Ta2NbCN2 [P3m1, #156] was studied in PET-OMAD-S (machine-learned potential), where its Voigt–Reuss–Hill shear modulus equals 177.6 GPa, its Hill-averaged Young's modulus equals 443.9 GPa, its elastic stiffness constant C11 equals 510.5 GPa, its elastic stiffness constant C12 equals 165.4 GPa, its elastic stiffness constant C13 equals 163.6 GPa and its elastic stiffness constant C33 equals 673.1 GPa.
Within SevenNet-l3i5 (machine-learned potential), HfSiN2O [Cc, #9] is found to have a Voigt–Reuss–Hill shear modulus of 49.44 GPa, a Hill-averaged Young's modulus of 133.3 GPa, a ν (Hill average) of 0.348, an isotropic aggregate VP of 6.255 km s⁻¹, a S-wave velocity of the polycrystalline material of 3.018 km s⁻¹ and a ΘD (elastic) of 406.6 K.
Within MACE-MPA-0 (machine-learned potential), yttrium aluminum oxide (Y3AlO6) [R3, #146] is found to have a Voigt–Reuss–Hill shear modulus of 68.28 GPa, a Hill-averaged Young's modulus of 177.9 GPa, an elastic stiffness constant C11 of 277.1 GPa, an elastic stiffness constant C12 of 136.7 GPa, an elastic stiffness constant C13 of 92.49 GPa and an elastic stiffness constant C33 of 194.4 GPa.
strontium hafnium oxide (SrHfO3) [Pm-3m, #221] (constrained to the SrMoO3 lattice) was studied in PBE, where its Voigt–Reuss–Hill shear modulus equals 127.9 GPa, its Hill-averaged Young's modulus equals 330.6 GPa, its elastic stiffness constant C12 equals 117.8 GPa, its elastic stiffness constant C44 equals 87.10 GPa and its S-wave velocity of the polycrystalline material equals 3.954 km s⁻¹. Measurements on unstrained SrHfO3 (orthorhombic perovskite, Pnma) find a shear modulus of 87.9 GPa (ceramic, 298 K, 91% dense, ultrasonic pulse-echo), a Young's modulus of 220 GPa (ceramic, 298 K, 91% dense, ultrasonic pulse-echo) and a transverse speed of sound of 3531 m/s, or 3.531 km/s (ceramic, 298 K, 91% dense, ultrasonic pulse-echo).
Within PET-OMAD-S (machine-learned potential), AlAg intermetallic [P4/mmm, #123] is found to have a Voigt–Reuss–Hill shear modulus of 32.30 GPa, a Hill-averaged Young's modulus of 87.28 GPa, an elastic stiffness constant C11 of 147.1 GPa, an elastic stiffness constant C12 of 64.76 GPa, an elastic stiffness constant C13 of 79.81 GPa and an elastic stiffness constant C33 of 136.8 GPa.
ordered KTa0.5Nb0.5O3 [Fm-3m, #225] was studied in SevenNet-0 (machine-learned potential), where its Voigt–Reuss–Hill shear modulus equals 106.5 GPa, its Hill-averaged Young's modulus equals 265.8 GPa, its relative total energy (Pmm2 phase taken as zero) equals 3.29 meV per atom, its ν (Hill average) equals 0.247, its isotropic aggregate VP equals 7.510 km s⁻¹ and its S-wave velocity of the polycrystalline material equals 4.351 km s⁻¹.
Within SevenNet-0 (machine-learned potential), thallium gallium aluminum antimonide (TlGaAlSb3) [Imm2, #44] is found to have a Voigt–Reuss–Hill shear modulus of 13.11 GPa, a Hill-averaged Young's modulus of 35.72 GPa, a ν (Hill average) of 0.363, an isotropic aggregate VP of 3.306 km s⁻¹, a S-wave velocity of the polycrystalline material of 1.534 km s⁻¹ and a ΘD (elastic) of 160.2 K.
Within GFN1-xTB (tight binding), ordered Sn0.1Si0.4Ge0.5 [Imm2, #44] is found to have a Voigt–Reuss–Hill shear modulus of 35.57 GPa, a Hill-averaged Young's modulus of 92.13 GPa, a ν (Hill average) of 0.295, an empirical Vickers hardness estimate of 5.371 GPa and an isotropic aggregate VP of 5.444 km s⁻¹.
lutetium gallium aluminum oxide (LuGa2AlO6) [R3, #146] was studied in MACE-MPA-0+D3(BJ) (machine-learned potential), where its Voigt–Reuss–Hill shear modulus equals 81.41 GPa, its Hill-averaged Young's modulus equals 214.2 GPa, its elastic stiffness constant C11 equals 331.5 GPa, its elastic stiffness constant C12 equals 164.6 GPa, its elastic stiffness constant C13 equals 119.6 GPa and its elastic stiffness constant C33 equals 285.5 GPa.
Ga3P2As [P3m1, #156] (constrained to the In3P2As lattice) was studied in MACE-MPA-0 (machine-learned potential), where its Voigt–Reuss–Hill shear modulus equals 27.36 GPa, its Hill-averaged Young's modulus equals 53.59 GPa, its elastic stiffness constant C11 equals 55.31 GPa, its elastic stiffness constant C12 equals -0.40 GPa, its elastic stiffness constant C13 equals -3.91 GPa and its elastic stiffness constant C33 equals 60.29 GPa.
ordered TiS1.75Se0.25 [R3m, #160] (constrained to the Ge4S7Se lattice) was studied in PBE (remark: doubtful), where its Voigt–Reuss–Hill shear modulus equals 20.55 GPa, its Hill-averaged Young's modulus equals 52.38 GPa, its elastic stiffness constant C11 equals 71.30 GPa, its elastic stiffness constant C12 equals 27.31 GPa, its elastic stiffness constant C13 equals 16.78 GPa and its elastic stiffness constant C33 equals 83.40 GPa.
scandium indium gallium oxide (ScInGa2O6) [P-3m1, #164] was studied in MACE-MPA-0+D3(BJ) (machine-learned potential), where its Voigt–Reuss–Hill shear modulus equals 75.86 GPa, its Hill-averaged Young's modulus equals 198.6 GPa, its elastic stiffness constant C11 equals 262.4 GPa, its elastic stiffness constant C12 equals 139.9 GPa, its elastic stiffness constant C13 equals 124.3 GPa and its elastic stiffness constant C33 equals 256.7 GPa.
Pb2SSe [Imma] was studied in PET-OMAD-S (machine-learned potential), where its Voigt–Reuss–Hill shear modulus equals 23.87 GPa, its Hill-averaged Young's modulus equals 61.84 GPa, its maximum phonon frequency at Γ (simulation cell) equals 191.6 cm^-1, its total-energy difference E − E(ordered P4/mmm) equals -4.109 meV per atom, its ν (Hill average) equals 0.295 and its isotropic aggregate VP equals 3.195 km s⁻¹.
Within PBE, hexagonal CrSi2 is found to have a Voigt–Reuss–Hill shear modulus of 157.0 GPa, a Hill-averaged Young's modulus of 371.9 GPa, an elastic stiffness constant C11 of 403.4 GPa, an elastic stiffness constant C12 of 65.98 GPa and an elastic stiffness constant C13 of 105.2 GPa. Experiment gives it a shear modulus of 153.3 GPa (single crystal), a Young's modulus of 347 GPa, a C11 of 372.2 GPa (single crystal), a C12 of 45.3 GPa (single crystal) and a C13 of 82.6 GPa (single crystal).
calcium zinc nitride (Ca2ZnN2) [I4/mmm, #139] was studied in PBEsol+D3(BJ), where its Voigt–Reuss–Hill shear modulus equals 48.89 GPa, its Hill-averaged Young's modulus equals 126.4 GPa, its elastic stiffness constant C11 equals 180.2 GPa, its elastic stiffness constant C12 equals 55.53 GPa and its elastic stiffness constant C13 equals 48.77 GPa.
Within PET-OMat-S (machine-learned potential), ordered MgGe0.5Si0.5N2 [P21, #4] is found to have a Voigt–Reuss–Hill shear modulus of 95.68 GPa, a Hill-averaged Young's modulus of 238.4 GPa, a ν (Hill average) of 0.246, an isotropic aggregate VP of 8.732 km s⁻¹, a S-wave velocity of the polycrystalline material of 5.068 km s⁻¹ and a ΘD (elastic) of 743.0 K.
Within PET-OMAD-S (machine-learned potential), ordered Cs0.5Na0.5Cl0.5I0.5 [R3m, #160] is found to have a Voigt–Reuss–Hill shear modulus of 4.71 GPa, a Hill-averaged Young's modulus of 12.72 GPa, an elastic stiffness constant C11 of 16.48 GPa, an elastic stiffness constant C12 of 11.47 GPa, an elastic stiffness constant C13 of 12.40 GPa and an elastic stiffness constant C33 of 24.57 GPa.
ordered InP0.25As0.75 [I-42m, #121] was studied in PET-OMat-S (machine-learned potential), where its Voigt–Reuss–Hill shear modulus equals 27.20 GPa, its Hill-averaged Young's modulus equals 69.09 GPa, its maximum phonon frequency at Γ (simulation cell) equals 293.9 cm^-1, its total-energy difference E − E(ordered P-4m2) equals -0.763 meV per atom, its ν (Hill average) equals 0.270 and its empirical Vickers hardness estimate equals 4.107 GPa.
Fe3TeO6 [R3] was studied in SevenNet-l3i5 (machine-learned potential), where its Voigt–Reuss–Hill shear modulus equals 30.72 GPa, its Hill-averaged Young's modulus equals 82.54 GPa, its elastic stiffness constant C11 equals 161.9 GPa, its elastic stiffness constant C12 equals 77.14 GPa, its elastic stiffness constant C13 equals 48.52 GPa and its elastic stiffness constant C33 equals 130.4 GPa.
Within SevenNet-0 (machine-learned potential), gold aluminum manganese oxide (AuAlMn3O8) [Cm, #8] (remark: doubtful: it relaxed to a cell whose proportions differ from the given one's by over 8%) is found to have a Voigt–Reuss–Hill shear modulus of 43.91 GPa, a Hill-averaged Young's modulus of 113.3 GPa, a ν (Hill average) of 0.290, an isotropic aggregate VP of 5.149 km s⁻¹, a S-wave velocity of the polycrystalline material of 2.800 km s⁻¹ and a ΘD (elastic) of 408.7 K.
LaIr3GeSi [P63/mmc] was studied in PET-OMat-S (machine-learned potential), where its Voigt–Reuss–Hill shear modulus equals 97.20 GPa, its Hill-averaged Young's modulus equals 247.9 GPa, its maximum phonon frequency at Γ (simulation cell) equals 407.9 cm^-1 and its total-energy difference E − E(ordered P-6m2) equals 7.253 meV per atom.
Cu was studied in GFN1-xTB (tight binding), where its Voigt–Reuss–Hill shear modulus equals 17.89 GPa, its Hill-averaged Young's modulus equals 49.58 GPa, its elastic stiffness constant C11 equals 86.84 GPa, its elastic stiffness constant C12 equals 64.76 GPa, its elastic stiffness constant C44 equals 24.73 GPa and its ν (Hill average) equals 0.385. Experiment gives it a shear modulus of 45 GPa (fcc), a Young's modulus of 130 GPa (fcc, 298 K), a C11 of 168 GPa (fcc, single crystal, 298 K), a C12 of 121 GPa (fcc, single crystal), a C44 of 75 GPa (from elastic measurements) and a Poisson's ratio of 0.35 (fcc).
tungsten gallium carbide (W3GaC) [Pm-3m, #221] was studied in SevenNet-l3i5 (machine-learned potential), where its Voigt–Reuss–Hill shear modulus equals 48.55 GPa, its Hill-averaged Young's modulus equals 136.1 GPa, its elastic stiffness constant C11 equals 350.0 GPa, its elastic stiffness constant C12 equals 172.3 GPa, its elastic stiffness constant C44 equals 31.61 GPa and its ν (Hill average) equals 0.402.
Pt2Sn3 [P63/mmc] was studied in PET-OMat-S (machine-learned potential), where its Voigt–Reuss–Hill shear modulus equals 26.55 GPa, its Hill-averaged Young's modulus equals 73.34 GPa, its elastic stiffness constant C11 equals 132.3 GPa, its elastic stiffness constant C12 equals 89.05 GPa, its elastic stiffness constant C13 equals 79.30 GPa and its elastic stiffness constant C33 equals 167.8 GPa.
Rh was studied in MACE-MPA-0 (machine-learned potential), where its Voigt–Reuss–Hill shear modulus equals 149.2 GPa, its Hill-averaged Young's modulus equals 383.6 GPa, its elastic stiffness constant C11 equals 441.1 GPa, its elastic stiffness constant C12 equals 225.9 GPa, its elastic stiffness constant C44 equals 185.8 GPa and its ν (Hill average) equals 0.285. As measured, it has a shear modulus of 150 GPa (fcc, 293 K), a Young's modulus of 378.54 GPa, a C11 of 413 GPa (fcc, 300 K), a C12 of 194 GPa (single crystal), a C44 of 184 GPa (single crystal) and a Poisson's ratio of 0.27.
SiGe [Cm] was studied in r2SCAN, where its Voigt–Reuss–Hill shear modulus equals 63.14 GPa and its Hill-averaged Young's modulus equals 151.7 GPa.
Within SevenNet-0 (machine-learned potential), LuScSi2O7 [C2/m, #12] (C2 configuration, 67% heteroatomic pairs) is found to have a Voigt–Reuss–Hill shear modulus of 64.79 GPa, a Hill-averaged Young's modulus of 169.8 GPa, a maximum phonon frequency at Γ (simulation cell) of 1086 cm^-1, a ν (Hill average) of 0.311, an isotropic aggregate VP of 7.025 km s⁻¹ and a S-wave velocity of the polycrystalline material of 3.681 km s⁻¹.
WC [P63mc] (on the lattice of WN) was studied in PET-MAD-S 1.6 (machine-learned potential), where its Voigt–Reuss–Hill shear modulus equals 62.02 GPa, its Hill-averaged Young's modulus equals 175.1 GPa, its elastic stiffness constant C11 equals 514.6 GPa, its elastic stiffness constant C12 equals 203.3 GPa, its elastic stiffness constant C13 equals 208.1 GPa and its elastic stiffness constant C33 equals 734.6 GPa. Experimentally, unstrained WC (P-6m2) has a shear modulus of 280 GPa. Experimentally, unstrained WC (simple hexagonal, P-6m2) has a Young's modulus of 696 GPa.
wurtzite CdTe [P63mc, #186] was studied in Stillinger-Weber (force field), where its Voigt–Reuss–Hill shear modulus equals 19.94 GPa, its Hill-averaged Young's modulus equals 51.75 GPa, its elastic stiffness constant C11 equals 70.57 GPa, its elastic stiffness constant C12 equals 30.33 GPa, its elastic stiffness constant C13 equals 26.96 GPa and its elastic stiffness constant C33 equals 73.86 GPa. When CdTe (F-43m) is measured, the shear modulus is 14.2 GPa and the Young's modulus is 35.9 GPa (ceramic, 298 K, hot pressed).
Within MACE-MPA-0 (machine-learned potential), ordered LaGa0.5Al0.5O3 [R-3, #148] is found to have a Voigt–Reuss–Hill shear modulus of 91.66 GPa, a Hill-averaged Young's modulus of 235.1 GPa, an elastic stiffness constant C11 of 312.4 GPa, an elastic stiffness constant C12 of 132.0 GPa, an elastic stiffness constant C13 of 100.4 GPa and an elastic stiffness constant C33 of 332.0 GPa.
Within PET-MAD-S 1.6 (machine-learned potential), sodium lithium bismuth sulfide (Na2LiBi3S6) [P2/m, #10] is found to have a Voigt–Reuss–Hill shear modulus of 33.63 GPa, a Hill-averaged Young's modulus of 85.56 GPa, a ν (Hill average) of 0.272, an isotropic aggregate VP of 4.461 km s⁻¹, a S-wave velocity of the polycrystalline material of 2.496 km s⁻¹ and a ΘD (elastic) of 293.6 K.
CuPt-ordered Ga0.5Al0.5As [R3m, #160] was studied in PBE, where its Voigt–Reuss–Hill shear modulus equals 40.14 GPa, its Hill-averaged Young's modulus equals 99.63 GPa, its ν (Hill average) equals 0.241, its empirical Vickers hardness estimate equals 6.062 GPa and its isotropic aggregate VP equals 5.215 km s⁻¹.